Ca3UO4(CO3)2 (P21/c) | DFT-HSE06 | net magnetic moment μ: 0.0 μ_B/atom
Zr28Ti8In8Pb5SnC20Bi6Te (Cm) | DFT-r2SCAN | D_calc: 7.46 g/cc | formation energy with respect to competing phases: 58 meV per atom | cohesive energy: 5.97 eV atom⁻¹ | density of states at the Fermi level: 0.26 per eV per atom
ScHf2PtGeSi (Cmcm) | DFT-r2SCAN | D_calc: 10.44 g/cc | cohesive energy: 6.12 eV atom⁻¹ | density of states at the Fermi level: 0.583 per eV per atom
Sr9YV6O26 (Pm) | r2SCAN+U | mean atomic volume: 15 A^3/atom
Re2BC (P-6m2) | DFT-r2SCAN | G-modulus: 287 GPa | Young's modulus E: 696 GPa
BaCaSi (P4/nmm) | r2SCAN+rVV10 | net magnetic moment μ: 0.0 μ_B/atom
Zn2TaN3 (Cmc21) | DFT-HSE06 | calculated Eg: 3.6 eV [experiment: Zn2TaN3 (alloy, P63mc): band gap 2.4 eV (film, UV-Vis absorption)]
Zn(SH)2 (Fdd2) | DFT-r2SCAN | calculated Eg: 3.6 eV
NdYAl2O6 (P21/m) | DFT-r2SCAN (remark: 4f levels left out) | calculated Eg: 5.4 eV
Ni2V4MoO15 (C2/m) | r2SCAN+U+rVV10 | heat of formation: -2.0 eV atom⁻¹
ScZrCo2Si2 (P21/m) | DFT-r2SCAN | maximum local magnetic moment: 0.98 Bohr magnetons | magnetic polarization J: 0.00 T | magnitude of the spin polarisation P at the Fermi energy: 2 %
Na2SrV4O12 (P4/nbm), v_Sr⁰ | DFT-r2SCAN | change in net spin moment caused by a single vacancy: 1.98 Bohr magnetons